Computed values

- Cl1 Lu1 Se1 (#59): LDA (VWN) (remark: doubtful) harmonic mean of the directional hole effective masses 0.570 m_0
- K1 Sb1 Sn1 (#186): PET-MAD-S 1.6 (machine-learned potential) cell volume per atom 36.5 Å³ per atom; vs measured: volume = 35.89 Å³/atom (diffraction)
- Fe3Ir (P63/mmc), +1.5% biaxial strain in the (0001) plane: revTPSS theoretical band-gap energy 0.00 eV
- ZrTa2Ti3Sn3 (Amm2), on the lattice of Hf2ZrTi3Sn3: DFT (r2SCAN) K_0 110 GPa
- Mg1 O6 Sr2 U1 (#225): hybrid DFT (HSE06) enthalpy of formation -3.13 eV atom⁻¹
- LuAlTa2O8 (P2): HSE06+BSE (remark: doubtful) exciton binding energy (lowest direct state) 0.778 eV, lowest bright exciton energy 4.840 eV
- α-quartz SiO2: rigid-ion Morse (force field) E − E(P6222) -11.91 meV/atom
- Cd1 Pb1 S2 (#123): DFT (r2SCAN) lattice parameter a 4.055 angstrom, lattice constant c 5.727 angstrom, density ρ 6.764 g/cm3, average nearest-neighbor distance 2.864 angstrom